DFT results

rhombohedral Al6SbAs5 in R3
functional: GGA-PBEsol
volume per atom: 23.9 Å^3/atom

brookite TiO2 in Pbca, +1.5% axial strain along [100] at fixed cross-section
functional: GFN1-xTB (tight binding)
remark: doubtful
average electron effective mass: 2.88 m_0
experimental value: unstrained TiO2 (anatase, I41/amd): electron mass = 1 m_e (smallest effective mass, slightly oxygen-deficient)

V5Ru4Co in P4/mmm, -0.75% biaxial strain in the (001) plane
functional: r²SCAN
net magnetic moment μ: 0.54 μ_B/atom

hexagonal intermetallic Ti3Pd2PtIn3 in P-62m
functional: HISS
net magnetic moment μ: 0.39 μ_B/atom

tetragonal neptunium nickel germanide (NpNi2Ge2) in P4/mmm, uniaxial strain ε = +1% along [001]
functional: r²SCAN
volume per atom: 16.2 Å^3/atom

monoclinic CaTiAs2O8 in C2/m
functional: HSE
ρ: 3.796 g cm⁻³
mean nearest-neighbour distance: 1.753 Å
a-axis lattice constant: 8.233 Å
lattice parameter b: 5.482 Å
lattice parameter c: 7.092 Å
∠(a, c) of the conventional cell: 90.68 °

tetragonal Ba4SbTe2I in I4/mmm
functional: PET-MAD-S 1.6+D3(BJ) (machine-learned potential)
G_Hill: 16.98 GPa
Hill-averaged Young's modulus: 42.44 GPa
second-order elastic constant C11: 75.02 GPa
second-order elastic constant C12: 7.28 GPa
second-order elastic constant C13: 7.21 GPa
second-order elastic constant C33: 61.88 GPa

SrMgAg2Ga2 in P-3m1
functional: OFR2
electronic density of states near the Fermi level (within about 0.2 eV): 0.399 states/eV per atom

Mg4WTe3O16 in C2, -3% biaxial strain in the (001) plane
functional: PET-OMAD-S+D3(BJ) (machine-learned potential)
elastic strain energy: 17.46 meV per atom
mean biaxial stress (tension positive): -8.890 GPa

tetragonal bismuth iron aluminum oxide (Bi2FeAlO6) in P4/mmm
functional: LDA
remark: doubtful: it includes the strain energy of another functional's geometry
E_form: -1.95 eV/atom

monoclinic intermetallic Sc5Co in C2/m, (001) in-plane biaxial strain of +1%
functional: PET-OMat-S (machine-learned potential)
volume per atom: 21.9 Å^3/atom

CaScMg4Cu4 in P-1
functional: GGA-PBEsol
a-axis lattice constant: 5.308 Å
lattice parameter b: 6.493 Å
lattice parameter c: 6.496 Å
ρ: 3.718 g cm⁻³
mean nearest-neighbour distance: 2.577 Å

orthorhombic tin lead cadmium telluride (Sn2PbCdTe4) in Cmmm
functional: N12
G_Hill: 20.03 GPa
Hill-averaged Young's modulus: 51.96 GPa
isotropic Poisson ratio (VRH): 0.297
longitudinal sound velocity v_l (polycrystalline): 3.114 km/s
polycrystalline transverse sound velocity: 1.674 km/s
Debye temperature derived from elastic moduli: 177.2 K

PdO2F2 in P-1, +2.4% biaxial strain in the (100) plane
functional: HSE06+D3(BJ)
calculated smallest direct gap: 2.129 eV

monoclinic lead tin zinc telluride (PbSn2ZnTe4) in P2/m
functional: vdW-DF-C09
electronic density of states near the Fermi level (within about 0.2 eV): 0.173 states/eV per atom

β-MgMoO4, uniaxial strain ε = +1.5% along [100]
functional: r²SCANh
calculated smallest direct gap: 5.106 eV
experimental value: MgMoO4 (C2/m): optical gap = 4.97 eV (the energy at which the edge's Urbach tails converge, from 100 to 500 K, by optical absorption, on a single crystal)